DFT results

| formula | space group | measured | functional | remark | mean atomic volume [Å3/atom] |
|---|---|---|---|---|---|
| BaPd4Ge4 | I4/m, no. 87 | - | MACE-MPA-0 (machine-learned potential) | - | 20.1 |
| Mo3Ru2Ni | P-6m2, no. 187 | - | PBEsol | - | 13.9 |
| ZrO2 | Pnma, no. 62 | ZrO2 (P21/c): volume = 11.72 Å³/atom (diffraction) | vdW-DF-cx | - | 14.1 |
| ThCr2Si2-type GdIr2Si2 | - | - | PBEsol | not the ground state | 16.3 |
| LaPd6Sb | P4/mmm | - | PET-MAD-S 1.6 (machine-learned potential) | - | 17.4 |
| Pd6AuSb2 | C2/m, no. 12 | - | PBEsol | - | 16.2 |
| Rb2PoBr6 | Fm-3m, no. 225 | - | r²SCAN | - | 36.7 |
| Ga3Al2N2Sb3 | Cm, no. 8 | - | PBEsol | - | 19.9 |
| A15 V3Ir | - | volume = 13.70 Å³/atom (diffraction) | MACE-MPA-0 (machine-learned potential) | - | 13.4 |
| KAlS2 | C2/c, no. 15 | - | SevenNet-l3i5 (machine-learned potential) | - | 28.0 |
| VNi2Zn | Cmmm, no. 65 | - | HSE06 | - | 11.6 |
| ordered Zr0.5Ti0.5Pd | P4/mmm, no. 123 | - | MS-PBEl | - | 17.0 |